Mg7Zn8AlOF31 (Cm) was studied in r²SCAN+rVV10, where its single-particle level of the hole polaron measured from the VBM equals 2.76 eV and its EST(h⁺) equals 1.33 eV.

Within DFT (r2SCAN), Ru2Si3 (Pbcn) (elements: metals) (remark: another defect is cheaper) is found to have a formation energy of the most stable exchange antisite pair of 3.98 eV.

Cs2InIrTe2Se2 (R-3m) was studied in r²SCAN+rVV10, where its mass density equals 6.75 g/cm^3, its energy above the lowest-energy combination of other phases equals 102 meV atom⁻¹ and its cohesion energy equals 3.59 eV/atom.

Within hybrid DFT (HSE06), Gd4O3(O2)3 (Cm) is found to have a computed band gap of 4.64 eV.

Within hybrid DFT (HSE06), Cu2Ta4O11 (P-1) is found to have a computed minimum direct band gap of 2.32 eV.

Within DFT (r2SCAN), SiNF (Pca21) is found to have a cell volume per atom of 12.0 Å3/atom.

Within r²SCAN+rVV10, the (010) facet of Pb9Bi8Te9 (Amm2) is found to have a surface energy σ of 0.25 J/m².

Within Slack's formula on r²SCAN+U's elastic constants, Cr8PaTiSn7As7O48 (C2) is found to have a κL (Slack, 300 K) of 5.0 W/(m K).

Within r²SCAN+U, SrCa3Mn8O16 (Pmn21) is found to have an enthalpy of formation of -2.40 eV/atom.

Within r²SCAN+U, trippkeite copper(II) metaarsenite is found to have a cell volume per atom of 14.8 Å3/atom. In experiments on it, the volume is 14.65 Å³/atom (diffraction).

Within r²SCAN+rVV10, Li2C6(CO3) (P-3c1) is found to have a total magnetic moment per atom of 0.00 μB per atom.

Within DFT (r2SCAN), the (11-2) surface of Ca2AlNbO6 (P21/c) is found to have a surface energy σ of 1.51 J/m².

Within DFT (r2SCAN), Sc2Hf3MoN6 (C2/m) is found to have a shear modulus G of 173 GPa and a Young's modulus (Y) of 424 GPa.

MgTa2B6 (P6/mmm) was studied in DFT (r2SCAN), where its mass density equals 8.97 g/cm^3, its energy above the lowest-energy combination of other phases equals 88 meV atom⁻¹, its cohesion energy equals 6.66 eV/atom and its total DOS at the Fermi energy equals 0.25 per eV per atom.

Within r²SCAN+U, Na2NiSnO4 (P2/c) is found to have a computed minimum direct band gap of 2.79 eV and a computed band gap in the presence of spin-orbit coupling of 2.79 eV.

Within DFT (PBEsol), the (001) surface of BaLaZr3Os2SnS (P4/nmm) is found to have a surface energy σ of 0.38 J/m².

Within DFT (r2SCAN), the (010) facet of Ca3Ti2O7 (Cmc21) (remark: perhaps lowered by a distortion) is found to have a surface energy σ of 0.96 J/m².

mercury(II) orthoborate (R-3c) was studied in DFT (r2SCAN), where its total magnetic moment per atom equals 0.00 μB per atom.

Within DFT (r2SCAN), WRu2Ir (P4/mmm) is found to have a total magnetic moment per atom of 0.00 μB per atom.

The (31-1) facet of LiVO2(OH)2 (C2) was studied in r²SCAN+rVV10, where its surface energy σ equals 0.56 J/m².

Interstitial H in Na2AgSb (Cmcm) was studied in the study of a defect (r²SCAN, against HSE06's band edges), where its formation energy of the defect with the Fermi level at mid-gap, under growth conditions that favour it equals 1.44 eV.

Within r²SCAN+rVV10, LGSe (P2/m) is found to have an enthalpy of formation of -0.94 eV/atom.

Within DFT (r2SCAN), Ta7WSi16 (F222) is found to have a total magnetic moment per atom of 0.00 μB per atom.

Within hybrid DFT (HSE06), ZrWTeO8 (P2) is found to have a computed band gap of 3.59 eV.